Calculated properties

At the DFT-PBEsol level, a neutral vacant O site (next to 4 Mg and 2 Zn) in ordered Mg₀.₅Zn₀.₅O in P4/mmm (32-atom cell) shows a theoretical largest spacing between adjacent energy levels near the Fermi level of 1.490 eV and a theoretical HOMO-LUMO energy gap ΔE_HL of 1.490 eV. When Mg0.5Zn0.5O (alloy) is measured, the band gap is 4.5 eV (film, metastable solid solution).
According to PET-MAD-S 1.6 (machine-learned potential), a 2D slab of orthorhombic silver difluoride (1 layer) (remark: doubtful: it includes the strain energy of another functional's geometry) has a ΔE_f of -1.19 eV per atom.
At the LAK level, a neutral vacant Co site in inverse Heusler Mn₂CoSi (32-atom cell) (remark: doubtful: the average over energy may be far from the value at the Fermi level itself, and can even change the other way) shows a spin polarization around the Fermi energy of -48.66 %.
According to DFT-PBEsol, HfTi5Cr2N8 in I4/mmm (remark: not the ground state) has a mean atomic volume of 9.4 Å³ per atom.
At the PW91 level, ordered YHfZr₁.₅Ti₀.₅ in Fmm2 (remark: doubtful: it includes the strain energy of another functional's geometry) shows a mixing energy relative to YHfZr₂ and YHfTi₂ in the Pmm2 structure of 8.718 meV/atom.
At the RPBE level, SnGe2N4 in Imma (remark: doubtful: it includes the strain energy of another functional's geometry) shows a ΔE_f of 0.40 eV per atom.
At the PET-OMAD-S (machine-learned potential) level, InGa₂P₃ in Cmc2₁ shows a mean atomic volume of 21.7 Å³ per atom.
According to DFT (r2SCAN), NbFeSb in F-43m has a mean atomic volume of 17.3 Å³ per atom.
According to DFT-PBE, NaCl-type barium sulphide has a mean atomic volume of 33.2 Å³ per atom. Experiment gives BaS (Fm-3m) a volume of 32.58 Å³/atom (diffraction).
According to MS2, a neutral O interstitial in stishovite (SiO2) in P42/mnm (24-atom cell, Si-rich) (remark: doubtful: it includes the strain energy of another functional's geometry) has an E_form of 9.01 eV.
According to DFT-PBEsol, the scandium orthoaluminate (112̄0) surface in R3c (7.6 Å film) has a theoretical electronic band gap of 3.74 eV.
At the r2SCAN+D3(BJ)-ATM level, In₄AlGaAs₆ in Cm shows a ΔE_f of -0.42 eV per atom.
According to DFT (r2SCAN), Ga incorporated on the B sublattice in Sc₃BIn in R3̄m (1 in 7) has a substitution energy E_sub of 1.40 eV.
At the rev-vdW-DF2 level, a neutral vacant S site (site 3 of 3) in ordered SnS₁.₅Te₀.₅ in P3m1 (24-atom cell, from the pure elements) (remark: doubtful: it includes the strain energy of another functional's geometry) shows an E_form of 1.65 eV.
According to DFT-PBE, HfTa2C3 in P-3m1 has a DOS within ~0.4 eV of E_F of 0.286 states/eV per atom.
At the rVV10 level, PbGeSe₂ in P2₁/m shows a mass density of 6.517 g/cm3, a mean nearest-neighbour distance of 2.855 Å, a lattice parameter along the a axis of 4.400 Å, a lattice parameter b of 4.198 Å, a lattice constant c of 12.08 Å and an angle β between the conventional lattice vectors a and c of 90.54 degrees.
According to optB86b-vdW, rhombohedral germanium monotelluride (remark: doubtful: it includes the strain energy of another functional's geometry) has a ΔE_f of -0.10 eV per atom. In the lab, GeTe (R3m) shows a formation enthalpy of -32.64 kJ/mol, or -0.16912 eV/atom (298 K).
According to DFT-PBEsol, the TiMoN (100) surface in Imma (6.2 Å film) has a surface energy of 2.26 J/m^2.
According to HSEsol, a 2D slab of chromium(III) oxide chloride has an E_vac − E_VBM of 7.49 eV.
At the DFT-PBEsol level, Si incorporated on the P sublattice in Ba₃BPO₃ in P6₃/mmc (1 in 6) shows a theoretical largest spacing between adjacent energy levels near the Fermi level of 0.943 eV and a theoretical HOMO-LUMO energy gap ΔE_HL of 0.000 eV.
At the DFT (r2SCAN) level, the cerium hexaboride (111) surface in Pm3̄m (7.1 Å film) (remark: doubtful: it includes the strain energy of another functional's geometry) shows a surface energy of 1.48 J/m^2.
At the PW91 level, As incorporated on the Si sublattice in A15 trivanadium silicide in Pm3̄n (25% As) (remark: doubtful) shows a DOS within ~0.4 eV of E_F of 1.060 states/eV per atom.
At the DFT-PBEsol level, ordered Sc₀.₂In₀.₂Ga₀.₂Al₀.₄N in Cm shows an average distance from In to its 4 nearest neighbors of 2.138 Å and an average distance from Sc to its 4 nearest neighbors of 2.068 Å.
At the r2SCAN+rVV10 level, Ge₂Bi₃SbTe₈ in Pm shows an orientationally averaged effective hole mass (harmonic average) of 0.082 mₑ.
According to HSE06@PBE, the ordered CdS₀.₅Se₀.₅ (112̄0) surface in P3m1 (8.6 Å film) has a conduction band minimum below the vacuum level of 4.11 eV.
According to DFT (r2SCAN), the (10-10) surface of CaGa2 in P63/mmc (11.5 Å film) (remark: doubtful: the cells may differ in a second way, such as a distortion that only some of them made, so their differences needn't come from the stated change) has a work function Φ of 4.31 eV.
At the DFT-PBEsol level, L12 CoPd₃ shows a DOS within ~0.4 eV of E_F of 1.485 states/eV per atom, a spin polarization around the Fermi energy of -61.03 % and a maximum local spin moment of 2.098 μB. In the lab, CoPd3 (phase not stated) shows an ordered moment of 2 μB (for Co, neutron diffraction).
At the DFT-PBEsol level, the half-Heusler DyNiSb (110) surface (4.4 Å film) shows a magnetic moment per atom of 1.60 μB per atom.
According to hybrid DFT (HSE06), the rutile titania (100) surface in P4₂/mnm (11.6 Å film) has a theoretical electronic band gap of 3.53 eV. In the lab, bulk TiO2 (rutile, P42/mnm) shows a band gap of 3.0 eV (bulk).
According to DFT (r2SCAN), the ordered Cd₀.₂Hg₀.₈S (100) surface in Imm2 (8.3 Å film) has a conduction band minimum below the vacuum level of 4.70 eV.
According to DFT (LDA), Cu incorporated on the Ni sublattice in CaF2-type nickel disilicide (25% Cu) has a DOS within ~0.4 eV of E_F of 0.319 states/eV per atom.
According to DFT-PBEsol, the GaAl₂P₃ (010) surface in Imm2 (11.6 Å film) has a surface energy of 1.03 J/m^2.